Computed values

Within r²SCAN, MgTiIrGa in F-43m is found to have a highest mode slope of 2.8 cm-1/GPa, a highest mode Gruneisen parameter of 1.33, a least Gruneisen parameter of modes from 50 cm-1 of 1.33 and a bulk modulus of 162 GPa.

Within r²SCAN, Zr5C4N in R-3m is found to have a highest mode slope of 3.2 cm-1/GPa, a highest mode Gruneisen parameter of 1.13, a least Gruneisen parameter of modes from 50 cm-1 of 1.13 and a bulk modulus of 235 GPa.

ordered Mg0.75Zn0.25Se in P-43m was studied in r2SCAN+rVV10, where its highest mode slope equals 6.6 cm-1/GPa, its highest mode Gruneisen parameter equals 1.15, its least Gruneisen parameter of modes from 50 cm-1 equals -1.7 and its bulk modulus equals 54 GPa.

Within r²SCAN, Ti3ZnN in Cmcm is found to have a highest mode slope of 4.4 cm-1/GPa, a highest mode Gruneisen parameter of 1.14, a least Gruneisen parameter of modes from 50 cm-1 of 0.9 and a bulk modulus of 158 GPa.

Within r²SCAN, Th2B2C3 in Pnnm is found to have a highest mode slope of 3.8 cm-1/GPa, a highest mode Gruneisen parameter of 0.45, a least Gruneisen parameter of modes from 50 cm-1 of 0.2 and a bulk modulus of 162 GPa.

Nb4Co2C in Fd-3m was studied in r²SCAN, where its highest mode slope equals 4.0 cm-1/GPa, its highest mode Gruneisen parameter equals 1.33, its least Gruneisen parameter of modes from 50 cm-1 equals -0.3 and its bulk modulus equals 216 GPa.

YPd in Cmcm was studied in r²SCAN, where its highest mode slope equals 3.8 cm-1/GPa, its highest mode Gruneisen parameter equals 2.00, its least Gruneisen parameter of modes from 50 cm-1 equals 0.8 and its bulk modulus equals 87 GPa.

Within r²SCAN, chalcopyrite CuGaSe2 is found to have a highest mode slope of 5.3 cm-1/GPa, a highest mode Gruneisen parameter of 1.52, a least Gruneisen parameter of modes from 50 cm-1 of -1.0 and a bulk modulus of 70 GPa. As measured, it has a bulk modulus of 71 GPa (chalcopyrite).

Within r²SCAN, ScAgGe in P-62m is found to have a highest mode slope of 3.3 cm-1/GPa, a highest mode Gruneisen parameter of 1.43, a least Gruneisen parameter of modes from 50 cm-1 of 1.43 and a bulk modulus of 102 GPa.

Within r²SCAN, Co2TiGa in Fm-3m is found to have a highest mode slope of 2.5 cm-1/GPa, a highest mode Gruneisen parameter of 1.54, a least Gruneisen parameter of modes from 50 cm-1 of 1.54 and a bulk modulus of 175 GPa.

Within r²SCAN, TiGe2 in P6_222 is found to have a highest mode slope of 3.9 cm-1/GPa, a highest mode Gruneisen parameter of 1.72, a least Gruneisen parameter of modes from 50 cm-1 of 0.7 and a bulk modulus of 124 GPa.

LaNi2Si in R-3m was studied in r²SCAN, where its highest mode slope equals 5.2 cm-1/GPa, its highest mode Gruneisen parameter equals 1.53, its least Gruneisen parameter of modes from 50 cm-1 equals 1.17 and its bulk modulus equals 109 GPa.

DyGa in Cmcm was studied in r²SCAN, where its highest mode slope equals 4.1 cm-1/GPa, its highest mode Gruneisen parameter equals 1.51, its least Gruneisen parameter of modes from 50 cm-1 equals 0.9 and its bulk modulus equals 74 GPa.

Sb3AsS6 in P2_1/m was studied in r2SCAN+rVV10, where its highest mode slope equals -0.4 cm-1/GPa, its highest mode Gruneisen parameter equals -0.02, its least Gruneisen parameter of modes from 50 cm-1 equals -1.3 and its bulk modulus equals 23 GPa.

Within r²SCAN, ZnSe2O5 in Pbcn is found to have a highest mode slope of 3.0 cm-1/GPa, a highest mode Gruneisen parameter of 0.23, a least Gruneisen parameter of modes from 50 cm-1 of -2.1 and a bulk modulus of 69 GPa.

Within r²SCAN, Co2HfAl in Fm-3m is found to have a highest mode slope of 3.2 cm-1/GPa, a highest mode Gruneisen parameter of 1.72, a least Gruneisen parameter of modes from 50 cm-1 of 1.46 and a bulk modulus of 162 GPa.

Within r2SCAN+rVV10, SnSb2Te4 in R-3m is found to have a highest mode slope of 2.8 cm-1/GPa, a highest mode Gruneisen parameter of 0.50, a least Gruneisen parameter of modes from 50 cm-1 of -0.1 and a bulk modulus of 32 GPa. Experimentally, it has a bulk modulus of 31.6 GPa (300 K, high-pressure powder XRD).

Co2C in Pnnm was studied in r²SCAN, where its highest mode slope equals 3.5 cm-1/GPa, its highest mode Gruneisen parameter equals 1.24, its least Gruneisen parameter of modes from 50 cm-1 equals 0.03 and its bulk modulus equals 244 GPa.

gray Se was studied in r2SCAN+rVV10, where its highest mode slope equals -10.8 cm-1/GPa, its highest mode Gruneisen parameter equals -0.71, its least Gruneisen parameter of modes from 50 cm-1 equals -0.71 and its bulk modulus equals 15 GPa. Experiment gives it a bulk modulus of 9.1 GPa (hexagonal, 298 K).

SnTe in R3m was studied in r2SCAN+rVV10, where its highest mode slope equals -15.8 cm-1/GPa, its highest mode Gruneisen parameter equals -9.20, its least Gruneisen parameter of modes from 50 cm-1 equals -9.2 and its bulk modulus equals 36 GPa. Measurements on SnTe (cubic, Fm-3m) find a bulk modulus of 43.3 GPa (single crystal, 250 K, from single-crystal elastic constants).

AlB2-type MnB2 was studied in r²SCAN, where its highest mode slope equals 4.5 cm-1/GPa, its highest mode Gruneisen parameter equals 0.96, its least Gruneisen parameter of modes from 50 cm-1 equals 0.66 and its bulk modulus equals 188 GPa. Experimentally, it has a bulk modulus of 169.9 GPa (powder, X-ray diffraction in a diamond anvil cell).

Cd4BeSe5 in I-4 was studied in r2SCAN+rVV10, where its highest mode slope equals 14.8 cm-1/GPa, its highest mode Gruneisen parameter equals 1.94, its least Gruneisen parameter of modes from 50 cm-1 equals -1.3 and its bulk modulus equals 58 GPa.

Within r²SCAN, LaZn5 in P6/mmm is found to have a highest mode slope of 5.2 cm-1/GPa, a highest mode Gruneisen parameter of 1.94, a least Gruneisen parameter of modes from 50 cm-1 of 1.2 and a bulk modulus of 80 GPa.

Ba3ZnNb2O9 in P-3m1 was studied in r²SCAN, where its highest mode slope equals 6.3 cm-1/GPa, its highest mode Gruneisen parameter equals 1.19, its least Gruneisen parameter of modes from 50 cm-1 equals 0.42 and its bulk modulus equals 148 GPa.

Within r²SCAN, clinopyroxene CaZnGe2O6 in C2/c is found to have a highest mode slope of 3.5 cm-1/GPa, a highest mode Gruneisen parameter of 0.43, a least Gruneisen parameter of modes from 50 cm-1 of 0.2 and a bulk modulus of 104 GPa.

Within r2SCAN+rVV10, Ba3Ge2N2 in P2_1/m is found to have a highest mode slope of 6.1 cm-1/GPa, a highest mode Gruneisen parameter of 0.45, a least Gruneisen parameter of modes from 50 cm-1 of 0.43 and a bulk modulus of 46 GPa.

Within r²SCAN, SrFe2OS2 in Pmmn is found to have a highest mode slope of 6.9 cm-1/GPa, a highest mode Gruneisen parameter of 0.64, a least Gruneisen parameter of modes from 50 cm-1 of 0.5 and a bulk modulus of 60 GPa.

Within r²SCAN, Ti2Ru3Sb2 in R3m is found to have a highest mode slope of 1.9 cm-1/GPa, a highest mode Gruneisen parameter of 1.37, a least Gruneisen parameter of modes from 50 cm-1 of 1.22 and a bulk modulus of 193 GPa.

Within r²SCAN, L12 Pt3Ag is found to have a highest mode slope of 2.2 cm-1/GPa, a highest mode Gruneisen parameter of 2.44, a least Gruneisen parameter of modes from 50 cm-1 of 2.4 and a bulk modulus of 222 GPa.

Within r2SCAN+rVV10, NaSn2Cl5 in Pnnm is found to have a highest mode slope of 1.3 cm-1/GPa, a highest mode Gruneisen parameter of 0.08, a least Gruneisen parameter of modes from 50 cm-1 of -0.38 and a bulk modulus of 18 GPa.

3R-MoS2 in R3m was studied in r2SCAN+rVV10, where its highest mode slope equals 1.7 cm-1/GPa, its highest mode Gruneisen parameter equals 0.14, its least Gruneisen parameter of modes from 50 cm-1 equals 0.14 and its bulk modulus equals 38 GPa. Experimentally, it has a bulk modulus of 49 GPa (3-layer polytype, powder, 300 K, synchrotron X-ray diffraction).

Within r2SCAN+rVV10, Ga4GeSb2Se in I-42m is found to have a highest mode slope of 5.0 cm-1/GPa, a highest mode Gruneisen parameter of 1.07, a least Gruneisen parameter of modes from 50 cm-1 of -1.4 and a bulk modulus of 58 GPa.